Calculated properties

crystal & space group & system & theory & remark & result & experiment \\
\hline
V₂GaN & P6₃/mmc & - & DFT-PBE & - & density of states within about 0.2 eV of the Fermi level 0.779 states/eV per atom & - \\
tetragonal CuMnAs & P4/nmm & - & DFT-PBE & - & density of states within about 0.2 eV of the Fermi level 0.279 states/eV per atom; largest spin moment on one atom 3.308 μB & CuMnAs (tetragonal Cu2Sb type, P4/nmm): ordered moment = 3.6 μB (film, for Mn, 300 K, neutron diffraction) \\
Fe₂Co₃Ni₃ & P4mm & (110)-plane biaxial strain: +1.5% & DFT-PBEsol & - & density of states within about 0.2 eV of the Fermi level 0.830 states/eV per atom; spin polarisation near the Fermi level -57.80 %; largest spin moment on one atom 2.700 μB; energy relative to the unstrained cell 6.087 meV/atom; mean in-plane stress, positive in tension 6.184 GPa & - \\
InGa₂AlSe₆ & R3 & - & PBE+D3(BJ) & doubtful & density of states within about 0.2 eV of the Fermi level 0.014 states/eV per atom & - \\
Ga2Al3 & C2/m & -2.4% biaxial strain in the (001) plane & DFT-PBE & - & density of states within about 0.2 eV of the Fermi level 0.411 states/eV per atom; mean in-plane stress, positive in tension -1.912 GPa & - \\
NbWC₂ & Pmm2 & - & LAK & - & density of states within about 0.2 eV of the Fermi level 0.620 states/eV per atom; mean Fermi velocity 3.578 10⁵ m/s & - \\
fcc Ir & Fm-3m & - & PW91 & - & density of states within about 0.2 eV of the Fermi level 0.943 states/eV per atom; mean Fermi velocity 7.739 10⁵ m/s & - \\
Sc₂AlP₃ & P-6m2 & at the lattice parameters of Sc₂AlAs₃ & DFT (LDA) & - & density of states within about 0.2 eV of the Fermi level 0.192 states/eV per atom & - \\
Sn₅C₄Ge & R3m & - & DFT (r2SCAN) & - & density of states within about 0.2 eV of the Fermi level 0.176 states/eV per atom & - \\
InBSb₂ & P3m1 & - & DFT (LDA) & - & density of states within about 0.2 eV of the Fermi level 0.228 states/eV per atom; mean Fermi velocity 5.051 10⁵ m/s & - \\
Rb₂InCuCl₆ & Fm-3m & (001)-plane biaxial strain: -2.4% & vdW-DF-C09 & - & density of states within about 0.2 eV of the Fermi level 0.070 states/eV per atom & - \\
VW₂ & Fmmm & (001)-plane biaxial strain: -1.6% & RPBE & - & density of states within about 0.2 eV of the Fermi level 0.586 states/eV per atom; mean Fermi velocity 5.882 10⁵ m/s; energy relative to the unstrained cell 11.11 meV/atom; mean in-plane stress, positive in tension -7.249 GPa & - \\
MnRh₃B₂C₂ & P-6m2 & - & DFT-PBE & - & density of states within about 0.2 eV of the Fermi level 0.281 states/eV per atom & - \\
SiGa & Pm-3m & - & LDA+SOC & doubtful & density of states within about 0.2 eV of the Fermi level 0.450 states/eV per atom & - \\
fcc aluminium & - & - & DFT-PBEsol & - & density of states within about 0.2 eV of the Fermi level 0.408 states/eV per atom; mean Fermi velocity 14.43 10⁵ m/s; shear modulus (Hill average) 33.81 GPa; Young's modulus (Hill average) 89.31 GPa; elastic constant C11 121.0 GPa; elastic constant C12 63.97 GPa & shear modulus = 26 GPa (bulk), Young's modulus = 70 GPa (fcc), C11 = 108 GPa (fcc), C12 = 61 GPa (fcc, single crystal) \\
Ba₂NbZrO₆ & P4/mmm & - & DFT (r2SCAN) & - & density of states within about 0.2 eV of the Fermi level 0.234 states/eV per atom; shear modulus (Hill average) 97.05 GPa; Young's modulus (Hill average) 245.2 GPa; elastic constant C11 332.7 GPa; elastic constant C12 90.87 GPa; elastic constant C13 95.13 GPa & - \\